Calculated properties

monoclinic Cr3Se4 (space group C2/m), -1% uniaxial strain along [010]
functional: PBE
net spin moment: 1.42 μB/atom

Mg4VN4 (space group P-43m), +2.4% biaxial strain in the (001) plane
functional: PBE
net spin moment: 0.11 μB/atom

lanthanum iron scandium oxide La2FeScO6 (space group #123), under 5 GPa
functional: r²SCAN
net spin moment: 0.38 μB/atom

Nb-Co-Ag compound Nb2Co3Ag (space group #166)
functional: PBE
net spin moment: 0.80 μB/atom

potassium manganese iron oxide K3Mn2FeO6 (space group #2)
functional: PBE+U
net spin moment: 0.00 μB/atom

cubic perovskite SrFeO3 (space group Pm-3m)
functional: PW91
net spin moment: 0.69 μB/atom
measured: saturation moment per atom 0.7 μB (in a saturating field, 4 K, pulsed-field magnetization along [111])

potassium silver manganese fluoride K2AgMnF6 (space group #225)
functional: PBE
net spin moment: 0.40 μB/atom

barium manganese germanide BaMnGe (space group #129)
functional: vdW-DF-cx
net spin moment: 0.00 μB/atom

Mn6PbGeC2 (space group P4/mmm)
functional: LDA
net spin moment: 0.73 μB/atom

Mn-Pt-Ni compound MnPtNi6 (space group #225), under uniaxial strain of +2.25% in the [001] direction
functional: PBE
net spin moment: 0.94 μB/atom

lithium cadmium manganese oxide Li2CdMn3O8 (space group #166), ε_biax = +3% in the (11-20) plane
functional: HSE03
net spin moment: 0.64 μB/atom

HfVSe2Te2, sheet, +2% uniaxial strain along a shortest lattice vector
functional: PBE
net spin moment: 0.23 μB/atom